DFT results

| Formula | Space group | System | Theory | Mean atomic volume [Å3/atom] | experimental value |
|---|---|---|---|---|---|
| CsCu2F6 | I4_1/amd | - | DFT-r2SCAN | 14.8 | - |
| TiTc2O6 | P-31m | no spin | r2SCAN+U | 10.2 | - |
| CsBiSe2 | R-3m | - | r2SCAN+rVV10 | 33.5 | - |
| LiLuO2 | Fd-3m | - | DFT-HSE06 | 11.9 | - |
| LiBO2 | Pna2_1 | - | DFT-r2SCAN | 7.2 | LiBO2 (P21/c): volume 9.26 Å³/atom (diffraction) |
| KTi2VO6 | C2/m | - | r2SCAN+rVV10 | 13.0 | - |
| CrMoN2 | R3m | - | DFT-r2SCAN | 9.5 | - |
| NpON | P4/nmm | - | DFT-r2SCAN | 12.6 | - |
| CuSe2S7 | C2 | no spin | DFT-PBE | 37.3 | - |
| La3Ni3SiP2 | Cmcm | - | DFT-PBE | 19.8 | - |
| KY2CuS4 | C2/m | - | DFT-r2SCAN | 23.0 | KY2CuS4 (Cmcm): volume 22.50 Å³/atom (diffraction) |
| TaVC2 | R-3m | - | r2SCAN+rVV10 | 10.1 | - |
| Ti5Be2B4 | Immm | - | DFT-r2SCAN | 10.9 | - |
| Ni5Fe4S8 | F-43m | - | DFT-r2SCAN | 15.7 | - |
| Rb2KAuSe2 | R3m | - | DFT-PBEsol | 35.7 | - |
| Ba2AuN | P63/mmc | - | DFT-r2SCAN | 28.3 | - |